{"compound": "tetragonal Br4CuGa", "space_group": "I-4, No. 82", "system": "Va_Ga (q = 0) defect, 30-atom cell", "method": "HSE", "calculated maximum bandgap in the neighbourhood of the Fermi energy [eV]": 2.375, "calculated energy gap between occupied and unoccupied states [eV]": 0.438, "net magnetic moment of the simulation cell (spin only) [Bohr magnetons]": 3, "largest local magnetic moment (spin contribution) [Bohr magnetons]": 0.350}
{"compound": "tetragonal rutile O2V", "system": "Mo_V defect, 1 in 8", "method": "r²SCAN", "unit cell dimension a [angstrom]": 4.574, "lattice parameter c [angstrom]": 2.869, "avg. dopant–NN distance (6 neighbors) [angstrom]": 1.926, "per-atom volume change ΔV/V0 [%]": 2.882}
{"compound": "permingeatite (Cu3SbSe4)", "system": "Ti_Sb defect, 1 in 4", "method": "r2SCAN+SOC", "N(E) within ~0.4 eV of EF [states/eV per atom]": 0.409}
{"compound": "trigonal BaGaGeH(11-20)", "space_group": "P3m1, No. 156", "system": "6.5 Å film", "method": "HSE", "E_surf [J/m^2]": 0.73}
{"compound": "monoclinic NiSi8Ti5Zr2", "space_group": "Pm, No. 6", "method": "r²SCAN", "N(E) within ~0.4 eV of EF [states/eV per atom]": 0.502}
{"compound": "Hf5Mn4Ga", "space_group": "P4/mmm", "method": "HISS", "total magnetic moment per atom [μB/atom]": 0.71}
{"compound": "tetragonal LaNNiSi", "space_group": "P4/nmm, No. 129", "system": "Va_La (q = 0) defect, 32-atom cell", "method": "LDA", "N(E) within ~0.4 eV of EF [states/eV per atom]": 0.463}
{"compound": "MgAgSn", "space_group": "I4/mmm", "system": "neutral B interstitial, 30-atom cell", "method": "GGA-PBEsol", "N(E) within ~0.4 eV of EF [states/eV per atom]": 0.366}
{"compound": "Sn5CdTeSe5", "space_group": "Cm", "method": "GGA-PBEsol", "E_mix (ref. Sn5CdSe6 and Sn5CdTe6, both C2/m) [meV/atom]": 5.896}
{"compound": "hexagonal NTa", "space_group": "P-62m, No. 189", "system": "Bi_Ta defect (6-fold site), 1 in 18", "method": "r²SCAN", "N(E) within ~0.4 eV of EF [states/eV per atom]": 0.138}
{"compound": "tetragonal ordered Hf0.75Zr0.25C(110)", "space_group": "P4/mmm, No. 123", "system": "9.2 Å film", "method": "r2SCAN+rVV10+SOC", "work function [eV]": 4.06}
{"compound": "orthorhombic LaNi4Pd", "space_group": "Cmmm, No. 65", "system": "Va_Ni (q = 0) defect (11-fold site), 36-atom cell, from the pure elements", "method": "r²SCAN", "formation enthalpy [eV]": 0.78}
{"compound": "TiTe3", "space_group": "P21/m", "method": "r²SCAN", "N(E) within ~0.4 eV of EF [states/eV per atom]": 0.336}
{"compound": "AgFeO2", "system": "thin film exposing the (001) face, about 10 Å thick (on the ordered crystal's own axes)", "method": "r²SCAN", "N(E) within ~0.2 eV of EF [states/eV per atom]": 0.415, "DOS spin polarization near EF [%]": -11.27, "largest local magnetic moment (spin contribution) [Bohr magnetons]": 3.973}
{"compound": "hexagonal AgPSr", "space_group": "P63/mmc, No. 194", "lab value": "volume = 23.09 Å³/atom (diffraction)", "method": "GGA-PBEsol", "V/N [Å^3/atom]": 22.5}
{"compound": "triclinic AuO6Sc3", "space_group": "P-1, No. 2", "system": "Au_Sc (q = 0) defect (6-fold site), 30-atom cell, from the pure elements", "method": "GGA-PBEsol", "formation enthalpy [eV]": 9.56}